DFT results

According to MACE-MPA-0 (machine-learned potential), ZrNi2Si2 in I4/mmm (+4.5% shear strain between [100] and [001]) has a strain energy Es of 8.726 meV atom⁻¹ and a shear stress τ of 4.484 GPa. At the r²SCAN level, rock-salt ZnS in Fm-3m shows a lattice parameter a of 5.064 Å, a ρ_calc of 4.985 g cm⁻³, a mean nearest-neighbour distance of 2.532 Å, a minimum first-shell coordination distance d_min of Zn of 2.532 Å and a maximum first-shell Zn–neighbour separation r_max of 2.532 Å. In the lab, ZnS (α, wurtzite, P63mc) shows a density of 4.08 g/cm³. According to HSE, Al6BAs7 in R3m (biaxial ε∥ = +0.75%, (0001) plane) has a computed minimum direct band gap of 1.070 eV, a strain energy Es of 1.449 meV atom⁻¹ and an average in-plane normal stress (+ tensile, − compressive) of 1.280 GPa. At the SevenNet-0 (machine-learned potential) level, HfTiO4 (hafnium titanate) in P4/nmm shows a cell volume per atom of 10.1 Å^3/atom. According to HSE06+D3, C12H7NO3 in P-1 (under an applied pressure of 3 GPa) has a computed minimum direct band gap of 2.755 eV. According to HSE06+D3, GeF4 in I-43m (at 3 GPa) (remark: doubtful: two programs disagree under rev-vdW-DF2) has a cell volume per atom of 13.6 Å^3/atom. Experimentally, GeF4 (I-43m) at ambient pressure has a volume of 16.50 Å³/atom (diffraction). At the r²SCAN level, Al2BN2As in P3m1 shows a ρ_calc of 3.759 g cm⁻³, a mean nearest-neighbour distance of 1.840 Å, a lattice parameter a of 3.046 Å, a c-axis length of 18.44 Å and a mean radius of the first coordination shell around the arsenic site of 1.982 Å. According to HSE, CN in Pnnm (at 8 GPa) has a lattice parameter a of 3.887 Å, a b of 5.209 Å, a c-axis length of 2.346 Å, a ρ_calc of 3.638 g cm⁻³, a mean nearest-neighbour distance of 1.416 Å and a minimum first-shell coordination distance d_min of N of 1.416 Å. Measurements on CN (Pnnm) find a = 3.935 Å (single crystal, synchrotron single-crystal XRD, on the paper's own axes). At the GGA-PBEsol level, Lu6MnAs2 in P-62m shows a ΔHf of -0.63 eV/atom. According to r2SCAN+rVV10, HfMoZr4N6 in Pm (+1.2% strain applied along the [001] axis) has a N(E) within ~0.4 eV of EF of 0.312 states/eV per atom, a strain energy Es of 1.653 meV atom⁻¹ and a σ (uniaxial, tension positive) of 3.859 GPa. At the LDA level, Ru7Pt in P4/mmm (remark: doubtful: it includes the strain energy of another functional's geometry) shows a ΔHf of 0.09 eV/atom. At the PET-OMat-S (machine-learned potential) level, LuCuCoP2 in I-4m2 shows a lowest q = 0 optical phonon frequency ν_opt (minus sign if imaginary) of 112.6 1/cm. At the PET-OMat-S (machine-learned potential) level, CdSn2HgSe4 in P2/m shows a bulk modulus B of 51 GPa. According to r²SCAN, In3Al4P4Bi3 in R3m has a N(E) within ~0.4 eV of EF of 0.256 states/eV per atom. At the GGA-PBEsol level, Y2ZnIn in Amm2 shows a N(E) within ~0.2 eV of EF of 1.001 states/eV per atom, a mean carrier speed at the Fermi energy of 2.729 10⁵ m/s and a ΔE relative to P4/mmm of 60.40 meV atom⁻¹. At the GW (G₀W₀@PBE) level, CdZnS2 in P-4m2 (biaxial ε∥ = +1.6%, (110) plane) shows a computed band gap Eg of 2.25 eV.